Calculated properties

## rhombohedral Mo₂Si₅C₇ (#160), at 4 GPa
PBEsol results
calculated band gap: 0.0 eV

## cubic TiCa₂SiO₆ (#225), +4.5% biaxial strain in (001), no Poisson relaxation
r2SCAN+D3(BJ) results
calculated band gap: 2.5 eV

## cubic calcium lanthanum ruthenium oxide (CaLaRu₂O₆) (#225), constrained to the BaLaRu₂O₆ lattice
PBE results
calculated band gap: 0.0 eV

## monoclinic lead zirconium tin oxide (Pb₃Zr₂SnO₉) (#6)
WC results
calculated band gap: 2.4 eV

## rhombohedral CdIn intermetallic (#166)
PBE results
calculated band gap: 0.0 eV

## MoWS4 (P-6m2), +1.6% biaxial strain in the (0001) plane, other dimensions held
GLLB-SC results
calculated band gap: 1.0 eV
experiment: unstrained MoWS4 (alloy, P63/mmc): band gap = 1.4 eV (photoluminescence at ambient conditions)

## SnMgSe2 (P4mm)
TASK results
calculated band gap: 1.0 eV

## rhombohedral europium(II) carbonate (EuCO₃) (#160), at 12 GPa
LAK results
calculated band gap: 0.5 eV

## trigonal barium bismuth telluride (Ba₂Bi₂Te₅) (#164)
HSE06 results
calculated band gap: 0.0 eV

## trigonal MoWSe₂Te₂ (#156), at 4.5 GPa
HSE06 results
calculated band gap: 0.8 eV

## InB2Sb2As (P3m1), at 6 GPa
LDA results
calculated band gap: 0.0 eV

## ScInN2 (R-3m), +2.4% uniaxial strain along [1-100]
GW (G0W0@PBE) results
calculated band gap: 2.5 eV

## w-BN (P63mc), +2.4% biaxial strain in the (0001) plane, other dimensions held
HSE06 results
calculated band gap: 6.8 eV
experiment: unstrained BN (hexagonal, P63/mmc): band gap = 6.4 eV (approximate)

## orthorhombic GeSi₁₁ (#25), +2% [010] uniaxial strain
HSE06 results
calculated band gap: 1.0 eV

## zinc-blende hafnium monocarbide
r2SCAN results
calculated band gap: 0.6 eV

## NbTi3Si3Ge (Pm), +2% uniaxial strain along [100], other dimensions held
PBE results
calculated band gap: 0.0 eV